SevenNet-0 (machine-learned potential) gives a Cu_{Au}⁰ center in intermetallic AuCuAl4 in I422, No. 97 (24-atom cell, μi = μi(pure element)) a defect formation enthalpy ΔHf of 0.33 eV.
LDA predicts that ordered AlP0.5As0.5 (100) in P-4m2, No. 115 (slab thickness = 9.9 Å) has an E_vac − E_VBM of 5.54 eV.
PBEsol gives the (010) surface of InAlP2 in Cm (8.0 Å film) a conduction band minimum below the vacuum level of 3.79 eV.
PET-MAD-S 1.6 (machine-learned potential) gives intermetallic Ta2V (110) in I4/mmm, No. 139 (slab thickness = 11.2 Å) an E_surf of 2.64 J/m^2.
r2SCAN predicts that a freestanding sheet of MoO2Br2 has an E_vac − E_VBM of 7.33 eV.
HSE06@PBE gives ordered InBr0.75Cl0.25 in Cm, No. 8 a calculated VBM–CBM gap of 1.53 eV.
PET-MAD-S 1.6 (machine-learned potential) predicts that lead germanide (PbGe9) in Cm, No. 8 has a mean atomic volume of 24.8 Å³ per atom.
optB88-vdW predicts that the (001) surface of rock-salt TlBr in Fm-3m (16.9 Å film) has a calculated minimum direct band gap of 2.363 eV. When bulk TlBr (Pm-3m) is measured, the smallest direct gap is 3.05 eV (optical).
PBE gives In (111) in Im-3m, No. 229 (slab thickness = 20.4 Å) (remark: doubtful) a mean density of states in a window of roughly ±0.2 eV centred on EF of 0.442 states/eV per atom.
r2SCAN+D3(BJ) gives a freestanding sheet of Sn3Se2S4 in P-1, No. 2 (2 layers thick) an E_vac − E_VBM of 6.75 eV.
r2SCAN predicts that a neutral O interstitial in MgCdZnO3 in P21/m (24-atom cell) has a max. displacement of host atoms of 0.705 Å.
PBE predicts that a (110) thin film of Mo (about 9 Å thick, with tungsten in place of the outermost molybdenum) has a mean nearest-neighbour distance of 2.684 Å, a distance between the outermost atomic planes of 6.587 Å and a separation between a replacement atom and the closest atom in the rest of the thin film of 2.684 Å.